{"formula": "InGaAs2", "sg": "R3m", "xc": "GGA-PBE", "volume [Å^3/atom]": 26.7}
{"formula": "ZrMoS4", "sg": "P-6m2", "case": "-1.5% [11-20] uniaxial strain", "xc": "GFN1-xTB (tight binding)", "volume [Å^3/atom]": 19.3}
{"formula": "Ag", "sg": "Fm-3m", "case": "at 4.5 GPa", "measured": "Ag (Fm-3m) at ambient pressure: volume 16.87 Å³/atom (diffraction)", "xc": "PET-MAD-S 1.6 (machine-learned potential)", "volume [Å^3/atom]": 16.6}
{"formula": "LaAlRu", "sg": "Imma", "xc": "PET-MAD-S 1.6 (machine-learned potential)", "volume [Å^3/atom]": 20.2}
{"formula": "Ir2Cu", "sg": "I4/mcm", "case": "-2% biaxial strain parallel to (001)", "xc": "PET-OMAD-S (machine-learned potential)", "volume [Å^3/atom]": 13.1}
{"formula": "CoNiSi2", "sg": "Pmc21", "xc": "GGA-PBEsol", "volume [Å^3/atom]": 11.6}
{"formula": "TaNbMo2C2", "sg": "P3m1", "case": "P3m1-ordered, unlike-pair fraction 40%", "xc": "PET-OMat-S (machine-learned potential)", "volume [Å^3/atom]": 13.3}
{"formula": "cubic strontium titanium trioxide", "sg": "Pm-3m", "case": "-1.2% [111] uniaxial strain", "measured": "unstrained SrTiO3 (Pm-3m): volume 11.91 Å³/atom (diffraction)", "xc": "PBE+U", "volume [Å^3/atom]": 12.2}